Q: What does DFT (LDA) give for Bi$_2$Ti$_3$ZrP$_2$ (P3m1)?
A: The stiffness matrix element C33 is 190.8 GPa, the stiffness matrix element C44 is 113.5 GPa, the polycrystalline Poisson's ratio ν (Hill average) is 0.259, the polycrystalline longitudinal elastic wave velocity v$_l$ is 5.194 km s⁻¹, the isotropic aggregate V$_S$ is 2.962 km s⁻¹ and the Θ$_D$ (elastic) is 370.4 K.

Q: What does DFT (r2SCAN) give for Pt$_4$Mo (I4/m) (biaxial ε$_∥$ = +1.2%, (001) plane)?
A: The unit cell dimension a is 6.317 Å, the c lattice constant is 3.857 Å, the D$_{calc}$ is 18.91 g/cc, the mean NN distance is 2.745 Å, the minimum first-shell distance around Mo is 2.755 Å and the longest Mo–X distance (X = first-shell neighbor) is 2.829 Å.

When YS (Fm-3m) is measured, the volume is 20.65 Å³/atom (diffraction).
Task: estimate the rSCAN result for rocksalt yttrium monosulphide.
Answer: atomic volume 21.0 Å³ per atom

As measured, unstrained CdS (F-43m) has a volume of 24.81 Å³/atom (diffraction).
Task: estimate the DFT (r2SCAN) result for cadmium(II) sulfide (CdS) (R3m) (uniaxially strained by -1.5% along [1$\bar{1}$00]).
Answer: atomic volume 25.4 Å³ per atom

Task: estimate the PET-OMat-S (machine-learned potential) result for SnIn$_2$MgN$_4$ (I$\bar{4}$2m).
Answer: lowest ω$_{opt}$(Γ) (< 0 if imaginary) 131.1 cm-1

Measurements on Co2Nb (Fd-3m) find a formation enthalpy of -13.7 kcal/mol, or -0.198 eV/atom (298 K).
Task: estimate the SOGGA result for Co$_2$Nb (I4$_1$/amd) (remark: doubtful: it includes the strain energy of another functional's geometry).
Answer: formation energy per atom -0.19 eV atom⁻¹

Q: What does DFT (PBEsol) give for Lu6AsS4 (Cmcm)?
A: The atomic volume is 19.9 Å³ per atom.

Experiment gives unstrained La4PdO7 (C2/m) a volume of 15.51 Å³/atom (diffraction).
Task: estimate the DFT (PBEsol) result for La4PdO7 (C2/m) (-4.5% uniaxial strain along [100]).
Answer: atomic volume 14.9 Å³ per atom

Q: What does DFT (r2SCAN) give for Cs$_3$GeSb$_3$ (Cm)?
A: The atomic volume is 42.9 Å³ per atom.

Q: What does DFT (LDA) give for TlMoOCl$_4$ (C2) (remark: doubtful: it includes the strain energy of another functional's geometry)?
A: The formation energy per atom is -1.34 eV atom⁻¹.

Q: What does AM05 give for BaMg2Cu3 (P4/mmm)?
A: The electronic DOS in a window of about ±0.2 eV centered on the Fermi energy is 0.499 states/eV per atom.

Task: estimate the PET-OMat-S (machine-learned potential) result for NiIrMnTa (Pmmm).
Answer: formation energy per atom -0.40 eV atom⁻¹